First-principles data

Compound & Symmetry & Functional & Average volume per atom [Å³/atom] & experiment \\
\hline
Au$_{2}$ZnAl$_{2}$ & Pmmn, no. 59 & PET-MAD-S 1.6 (machine-learned potential) & 17.2 & - \\
Co$_{2}$Ni$_{3}$Cu$_{2}$ & I4mm, no. 107 & r2SCAN & 10.8 & - \\
SrGeOSe$_{2}$ & P2$_{1}$2$_{1}$2$_{1}$, no. 19 & r2SCAN & 24.9 & - \\
Zr3Ir & Pm-3n & PET-OMat-S (machine-learned potential) & 19.9 & Zr3Ir (I-42m): volume = 20.59 Å³/atom (diffraction) \\
cadmium telluride & P4$_{2}$/mnm, no. 136 & Stillinger-Weber (force field) & 36.8 & CdTe (F-43m): volume = 34.01 Å³/atom (diffraction) \\
MgNiGa & P$\bar{6}$2m, no. 189 & PBEsol & 14.3 & - \\
ZrTiMoPd & F$\bar{4}$3m, no. 216 & r2SCAN & 16.9 & - \\
Ba$_{6}$MoWO$_{12}$ & R$\bar{3}$, no. 148 & PET-MAD-S 1.6+D3(BJ) (machine-learned potential) & 18.2 & - \\
Tl$_{2}$HgSe$_{2}$ & Pbam, no. 55 & HSE06 & 33.6 & - \\
NiAgIn$_{2}$ & Imm2, no. 44 & PBEsol & 18.3 & - \\
CdZn$_{5}$Te$_{6}$ & Cm, no. 8 & r2SCAN & 29.6 & - \\
BaTaIr & P4/nmm, no. 129 & PBEsol & 25.9 & - \\
Al$_{7}$P$_{4}$SbAs$_{2}$ & P1, no. 1 & r2SCAN & 22.3 & - \\
Y$_{3}$Pd$_{2}$Al & P4/mmm, no. 123 & r2SCAN & 22.2 & - \\
TiNi4Al5 & P4/mmm & r2SCAN & 12.6 & - \\
HgZnS2 & Pmc21 & SevenNet-l3i5 (machine-learned potential) & 23.4 & - \\
Ag$_{3}$Cu$_{7}$ & P4/mmm, no. 123 & r²SCAN+rVV10 & 13.0 & - \\
NdRuAsO & P4/nmm & PET-OMat-S (machine-learned potential) & 17.7 & - \\
Cr$_{2}$PdTe$_{6}$ & P$\bar{3}$1m, no. 162 & r²SCAN+rVV10 & 25.8 & - \\
copper aluminate & Fd$\bar{3}$m, no. 227 & r2SCAN & 9.4 & volume = 9.33 Å³/atom (diffraction) \\
Zr$_{3}$Pt$_{2}$AuAl$_{3}$ & P$\bar{6}$2m, no. 189 & r2SCAN & 18.0 & - \\
CsMnInCl$_{6}$ & P312, no. 149 & r2SCAN & 32.9 & - \\
ordered HfBr$_{2.5}$I$_{0.5}$ & Amm2, no. 38 & rVV10 & 31.6 & - \\
Ge$_{3}$Si$_{2}$C$_{3}$ & Fmm2, no. 42 & PBEsol & 13.4 & - \\